Computed values

DFT (r2SCAN) run on Ti18Al5Sn7N9 (Amm2), (100) surface finished: E_surf = 0.50 J/m2
DFT (r2SCAN) run on trigonal Hf7B10N2 (P-3m1) finished: modulus of elasticity in shear = 231 GPa, elastic modulus = 535 GPa
HSE06+D3 run on MgSnS2 (P21/m) finished: theoretical minimum vertical gap between the valence and conduction bands = 1.82 eV, theoretical E_gap with SO coupling = 1.41 eV, density = 4.31 g cm⁻³, formation energy with respect to competing phases = 90 meV atom⁻¹
rev-vdW-DF2 run on 1T-iridium ditelluride (0001) finished: electron work function = 5.10 eV [observed: IrTe2 (P-3m1): work function 5.3 eV (single crystal, (001) face, 298 K, photoemission secondary-electron edge)]